First-principles data

PBE+U predicts that RbTl₇Mn₂O₆ [C2/m] has a lattice constant a of 11.24 Å, a b lattice parameter of 5.093 Å, a unit cell dimension c of 12.71 Å and a ∠(a, c) of the conventional cell of 100.8 °.

rVV10 gives ordered Sn₀.₅Ge₀.₅O [P4/nmm] (under biaxial strain of -1.5% in the (001) plane) a lattice constant a of 3.720 Å, a unit cell dimension c of 9.539 Å, a calculated density of 5.619 g/cm^3, an average nearest-neighbor distance of 2.172 Å, a shortest Sn nearest-neighbour distance of 2.226 Å and a longest Sn–neighbour distance in the first coordination sphere of 2.226 Å.

DFT-PBEsol gives ordered Li₂Zr₀.₅Ti₀.₅SiO₅ [P4mm] (under biaxial strain of -1.2% in the (001) plane) a lattice constant a of 6.511 Å, a unit cell dimension c of 4.425 Å, a calculated density of 3.390 g/cm^3, an average nearest-neighbor distance of 1.768 Å, a shortest Ti nearest-neighbour distance of 1.703 Å and a longest Ti–neighbour distance in the first coordination sphere of 1.703 Å.

DFT-r2SCAN predicts that ZrTi₂N₃ [Immm] (under biaxial strain of -0.5% in the (001) plane) has a lattice constant a of 3.072 Å, a b lattice parameter of 4.361 Å, a unit cell dimension c of 9.305 Å, a calculated density of 6.100 g/cm^3, an average nearest-neighbor distance of 2.129 Å and a shortest Zr nearest-neighbour distance of 2.181 Å.

rev-vdW-DF2 predicts that Sn₂OH₂ [C2/m] (under biaxial strain of +0.75% in the (010) plane) has a lattice constant a of 9.118 Å, a b lattice parameter of 7.687 Å, a unit cell dimension c of 4.915 Å, a calculated density of 4.943 g/cm^3, an average nearest-neighbor distance of 2.003 Å and a shortest Sn nearest-neighbour distance of 1.921 Å.

DFT-PBEsol gives rutile VO2 [P42/mnm] (+1.6% biaxial strain in the (001) plane) a lattice constant a of 4.612 Å, a unit cell dimension c of 2.775 Å, a calculated density of 4.666 g/cm^3, an average nearest-neighbor distance of 1.908 Å, a shortest V nearest-neighbour distance of 1.908 Å and a longest V–neighbour distance in the first coordination sphere of 1.951 Å. As measured, unstrained VO2 (rutile, P42/mnm) has a = 4.53, c = 2.869 Å (high-temperature tetragonal phase). As measured, unstrained VO2 (tetragonal, P42/mnm) has a density of 4.65 g/cm³ (theoretical density).

DFT-PBEsol gives Ga7AlP8 [P-4m2] (-2.4% biaxial strain in the (001) plane) a lattice constant a of 3.758 Å, a unit cell dimension c of 22.23 Å, a calculated density of 4.037 g/cm^3, an average nearest-neighbor distance of 2.336 Å, a shortest Ga nearest-neighbour distance of 2.335 Å and a longest Ga–neighbour distance in the first coordination sphere of 2.338 Å.

DFT-r2SCAN predicts that zeta-FeZn₁₃ has a lattice constant a of 10.62 Å, a b lattice parameter of 7.450 Å, a unit cell dimension c of 5.026 Å, a calculated density of 7.709 g/cm^3, an average nearest-neighbor distance of 2.537 Å and a ∠(a, c) of the conventional cell of 101.0 °. In experiments on it, a = 13.424, b = 7.608, c = 5.061 Å (on the paper's own axes) and the density is 7.18 g/cm³ (monoclinic).